BaNi₂V₂O₈ in R3̄; r2SCAN+U; average volume per atom: 13 Å³/atom; vs experimental value: volume 12.55 Å³/atom (diffraction)